Simulation summary

TiHfTaGe6 in P2, no. 3; HSE03; volume 16.4 Å³/atom
CdGa2Se4 in P-42m; DFT (PBEsol); lowest optical phonon at the zone centre (negative if imaginary) 57.49 cm⁻¹
Cd3HgZn2Te6 in Cm, +1% biaxial strain in the (100) plane; DFT (r2SCAN); lowest optical phonon at the zone centre (negative if imaginary) 24.76 cm⁻¹
AlAsO4 in Cmcm, no. 63; hybrid DFT (HSE06); calculated smallest direct gap 5.033 eV
rhombohedral LaAlO3; r2SCAN0; calculated smallest direct gap 6.508 eV [measured: band gap 5.6 eV (single crystal, optical measurement)]
Nb3Pd in Pm-3n, no. 223; DFT (PBEsol) (remark: without LO-TO splitting); highest zone-center phonon 241 cm-1
In2GaP2Sb in Cm, no. 8; DFT (PBEsol) (remark: without LO-TO splitting); highest zone-center phonon 343 cm-1
Zr4FeNi in P4/mmm, no. 123; hybrid DFT (HSE06) (remark: doubtful); formation energy -0.14 eV/atom
Ga2Te3 in I41md, no. 109, ε_biax = +0.75% in the (001) plane; hybrid DFT (HSE06); calculated band gap 1.75 eV [measured: unstrained Ga2Te3 (defect zincblende, F-43m): band gap 1.35 eV]
PtS in P42/mmc, -1% uniaxial strain along [100]; DFT (PBEsol); calculated smallest direct gap 0.476 eV [measured: PtS (tetragonal, B17, P42/mmc): band gap 0.64 eV (polycrystal, thermal gap, p-type)]
Cu2In4SbAsTe4 in C222; DFT (r2SCAN) (remark: without LO-TO splitting); highest zone-center phonon 206 cm-1
SrZrCo2 in P4/mmm, on the lattice of CaZrCo2; DFT (PBEsol); density of states within about 0.2 eV of the Fermi level 0.689 states/eV per atom; mean Fermi velocity 2.348 10⁵ m/s; spin polarisation near the Fermi level -0.03 %; largest spin moment on one atom 0.252 μB
TaNbWMo3 in Pm, no. 6; PET-OMat-S (machine-learned potential); lowest optical phonon at the zone centre (negative if imaginary) 113.4 cm⁻¹
Li2MgCdAs2 in P-4m2; DFT (r2SCAN); hole mass (harmonic mean over directions) 0.234 m_e
Si2Ge3C in Imm2, no. 44; MS-B86bl; density of states within about 0.2 eV of the Fermi level 0.025 states/eV per atom
AgMnO2 in C2/m; mBEEF (remark: not the ground state); calculated band gap 0.37 eV [measured: band gap 1.43 eV (powder, indirect optical transition)]